Calculated properties

1. HfZrB2 (P4/mmm): LAK volume per atom 14.7 A^3/atom
2. ordered Ta1.5Nb0.5CrN3 (Pm, no. 6), moments aligned ferromagnetically: GGA-PBE volume per atom 10.8 A^3/atom
3. GaBNP (P-6m2), -1.2% biaxial strain in the (0001) plane: PBE+D4 volume per atom 14.2 A^3/atom
4. TiSiTaC3 (C222, no. 21): PET-OMAD-S (machine-learned potential) volume per atom 12.4 A^3/atom
5. fcc Al: vdW-DF-cx volume per atom 16.3 A^3/atom; vs experiment: volume 16.41 Å³/atom (diffraction)
6. CuAl3 (C2/m, no. 12), -1.2% [100] uniaxial strain: MACE-MPA-0 (machine-learned potential) volume per atom 15.1 A^3/atom
7. AsSb3Se3Te3 (Cm, no. 8): PBE+D3(BJ) volume per atom 28.4 A^3/atom
8. Zr7Co6 (R-3m, no. 166): MACE-MPA-0 (machine-learned potential) volume per atom 16.5 A^3/atom
9. TiHfCN (Cm, no. 8), +1.5% [010] uniaxial strain: GGA-PBEsol volume per atom 10.8 A^3/atom
10. CrFeCo4Ge2 (R-3m, no. 166), +2% (0001) biaxial strain: PET-OMat-S (machine-learned potential) volume per atom 12.2 A^3/atom
11. SiSe2 (P42/mnm, no. 136): GGA-PBEsol volume per atom 21.0 A^3/atom; vs experiment: SiSe2 (Ibam): volume 28.25 Å³/atom (diffraction)
12. MnNi3O4 (P2/m, no. 10), -1% (001) biaxial strain: SevenNet-l3i5 (machine-learned potential) volume per atom 9.8 A^3/atom